{"compound": "tetragonal InGaN₂", "space_group": "P4̄m2", "method": "DFT-PBEsol", "lowest optical phonon at the zone centre (negative if imaginary) [cm⁻¹]": 146.1, "mean lattice thermal conductivity at 300 K [W/(m K)]": 93.94, "lattice thermal conductivity across the c axis at 300 K [W/(m K)]": 102.9, "lattice thermal conductivity along the c axis at 300 K [W/(m K)]": 76.06, "mean lattice thermal conductivity at 300 K with a single isotope of each element [W/(m K)]": 100.8}
{"compound": "rhombohedral RbTlO₂", "space_group": "R3̄m", "method": "DFT-PBEsol", "volume [Å³/atom]": 16.7}
{"compound": "wurtzite BN", "measured": "BN (F-43m): electron mobility 825 cm²/(V s) (295 K, Hall mobility, Hall effect); BN (cubic, F-43m): electron mobility 200 cm²/(V s) (300 K), hole mobility 500 cm²/(V s) (5e+18 carriers per cm³, Hall mobility, p-type); BN (zincblende, F-43m): electron mobility 200 cm²/(V s) (n-type, highest achieved, donor density 6e16 cm-3)", "method": "PBEsol on HSE06 bands with spin–orbit coupling", "electron mobility at 300 K (mean over directions) [cm²/(V s)]": 2492, "electron mobility at 300 K (in the basal plane) [cm²/(V s)]": 2278, "electron mobility at 300 K (along c) [cm²/(V s)]": 2920, "electron mobility at 300 K (in the strained plane, on average) [cm²/(V s)]": 2599, "electron mobility at 300 K (normal to the strained plane) [cm²/(V s)]": 2278, "hole mobility at 300 K (mean over directions) [cm²/(V s)]": 490.7}
{"compound": "rhombohedral MgZnO₂", "space_group": "R3̄m", "method": "PET-OMAD-S (machine-learned potential)", "mean lattice thermal conductivity at 300 K [W/(m K)]": 9.946, "lattice thermal conductivity across the c axis at 300 K [W/(m K)]": 10.63, "lattice thermal conductivity along the c axis at 300 K [W/(m K)]": 8.574, "mean lattice thermal conductivity at 300 K with a single isotope of each element [W/(m K)]": 10.18}